1. Co3Pt2Pd2Ni (space group P-4m2), In-on-Pd substitution (In(Pd)), 1 in 8: r2SCAN+rVV10 substitution energy -0.1 eV
2. Hf5RuZn4 (space group P4/mmm), Ti substituting for Hf (site 1 of 3), 1 in 20: DFT-HSE06 calculated gap between filled and empty levels 0.000 eV
3. ScCu2Si (space group Cmcm): DFT (LDA) (remark: doubtful: it includes the strain energy of another functional's geometry) formation energy -0.5 eV per atom
4. CaLaN4 (space group C2), neutral La-site vacancy (V(La)), 24-atom cell: r2SCAN+SOC density of states within about 0.4 eV of the Fermi level 0.436 states/eV per atom
5. InBiTe2 (space group Cm): DFT-PBEsol lattice constant a 7.574 Å, lattice constant b 4.382 Å, lattice constant c 8.374 Å, density 7.259 g/cm³, mean distance to the nearest neighbour 3.169 Å, mean distance from Te to its 6 nearest neighbours 3.222 Å
6. D019 Ti3Sn (space group P63/mmc), (10-11) surface, 6.9 Å film: HISS work function 3.4 eV
7. PVS4 (space group C2/m), 2D form, 1 layer: rVV10 work function 5.3 eV
8. Ag2CuAl (space group P2/m): DFT-HSE06 density of states within about 0.4 eV of the Fermi level 0.236 states/eV per atom
9. LaCuGa3 (space group Fmm2): MACE-MPA-0 (machine-learned potential) elastic constant C44 58.59 GPa, Poisson's ratio (Hill average) 0.245, longitudinal speed of sound in a polycrystal 4.296 km/s, transverse speed of sound in a polycrystal 2.496 km/s, elastic Debye temperature 305.8 K [lab value: LaCuGa3 (I4mm): Debye temperature = 328 K (powder, calorimetric, heat capacity)]
10. TiCu2 (space group P6/mmm): DFT-PBEsol lowest optical phonon at the zone centre (negative if imaginary) 80.67 cm⁻¹
11. delta-chromium, substitutional vanadium (14-fold site), 1 in 32: r2SCAN-L substitution energy -0.1 eV
12. Zr3Hf2TiGe2P (space group Amm2): PET-OMAD-S (machine-learned potential) shear modulus (Hill average) 72.96 GPa, Young's modulus (Hill average) 183.3 GPa, highest zone-centre vibration of the computed cell 404.6 cm⁻¹, energy of mixing from Zr3Ti3Ge2P and Zr3Hf3Ge2P in the P-62m structure 6.749 meV/atom, Poisson's ratio (Hill average) 0.256, longitudinal speed of sound in a polycrystal 5.071 km/s